Computed values

According to DFT-LDA, triclinic Sn3Ge3Si6N16 (space group P1) ((010) plane strained biaxially by -0.75%) has a calculated direct gap Eg,dir of 2.713 eV.
According to GGA-PBE, trigonal B2AlP2As (space group P3m1) (uniaxial [0001] strain of -1.2%) has a calculated direct gap Eg,dir of 1.438 eV.
According to PBE+D3, a 2D form of strontium bismuth oxide SrBi2O4 has a calculated direct gap Eg,dir of 2.959 eV.
Experimentally, Al0.5In0.5P (alloy, F-43m) has a smallest direct gap of 2.69 eV (film, 5 K). According to GW (G0W0 from PBEsol), CuPt-ordered InAlP2 has a calculated direct gap Eg,dir of 2.334 eV.
At the SCAN level, Mg2TiGeO6 (space group R3) (+0.8% uniaxial strain along [0001]) shows a calculated direct gap Eg,dir of 3.745 eV.
Experiment gives LaLuO3 (Pnma) an optical gap of 5.6 eV (at an unstated temperature, on a single crystal). According to HSE06 hybrid DFT, trigonal lanthanum lutetium oxide LaLuO3 (space group P3m1) has a calculated direct gap Eg,dir of 6.002 eV.
At the GW (G0W0 from PBE) level, hexagonal Li6PBi (space group P-6m2) (biaxially strained by +1.5% in the (0001) plane, cell otherwise fixed) shows a calculated direct gap Eg,dir of 1.751 eV.
At the HSE06@PBE level, triclinic Zr2N2O (space group P1) (uniaxial [001] strain of -1.5%) shows a calculated direct gap Eg,dir of 3.244 eV.
According to GGA-PBE, cubic potassium silver aluminum chloride K2AgAlCl6 (space group Fm-3m) ((001) plane strained biaxially by +0.8%) has a calculated direct gap Eg,dir of 2.132 eV.
At the GGA-PBE level, a 2D form of WMo3SSe7 (isotropic in-plane strain of +1%) shows a calculated direct gap Eg,dir of 1.368 eV.
At the GGA-PBE level, monoclinic SnGe2Si3N8 (space group C2) shows a calculated direct gap Eg,dir of 2.223 eV.
At the AM05 level, monoclinic magnesium cadmium zinc telluride MgCd2ZnTe4 (space group Pm) (4.5 GPa) shows a calculated direct gap Eg,dir of 1.214 eV.
At the rev-vdW-DF2 level, trigonal GeBrI (space group P3m1) shows a calculated direct gap Eg,dir of 2.060 eV.
According to HSE06@PBE, hexagonal KAs4O6Cl (space group P6/mmm) has a calculated direct gap Eg,dir of 4.476 eV.
At the HSEsol+SOC level, rhombohedral scandium indium nitride ScInN2 (space group R-3m) shows a calculated direct gap Eg,dir of 3.408 eV.
According to r2SCAN+rVV10, orthorhombic SnGeO2 (space group Pmn21) has a calculated direct gap Eg,dir of 2.301 eV.
According to HSE03, Ge2HfTiO6 (space group I4mm) has a calculated direct gap Eg,dir of 3.736 eV.
In the lab, SiO2 (P42/mnm) shows an optical gap of 8.75 eV (single crystal, 290 K, optical absorption threshold). According to HSE06@PBE, SiO2 (space group P213) has a calculated direct gap Eg,dir of 7.500 eV.
When GaAs (F-43m) is measured, the band gap is 1.42 eV (300 K, bulk). According to GGA-PBE, wurtzite GaAs (space group P63mc) has a calculated direct gap Eg,dir of 0.493 eV.
When GaP (F-43m) is measured, the smallest direct gap is 2.78 eV (E0 end point of the alloy series). According to GGA-PBEsol, rhombohedral gallium phosphide GaP (space group R-3m) has a calculated direct gap Eg,dir of 1.224 eV.
At the DFT-LDA level, tetragonal strontium tin titanium oxide Sr2SnTiO6 (space group I4/m) shows a calculated direct gap Eg,dir of 2.974 eV.
According to HSE06@PBE, 1T-HfS2 ((0001) plane strained biaxially by -2%) has a calculated direct gap Eg,dir of 2.669 eV.
Measurements on GaAlO3 (alloy, R-3c) find a band gap of 6.45 eV (film, XPS energy-loss onset). According to GGA-PBEsol, monoclinic GaAlO3 (space group C2/m) (+5.4% shear strain between [010] and [001]) has a calculated direct gap Eg,dir of 3.530 eV.
At the HSE06@PBE level, InGaAlN3 (space group P3m1) (at 1.5 GPa) shows a calculated direct gap Eg,dir of 1.911 eV.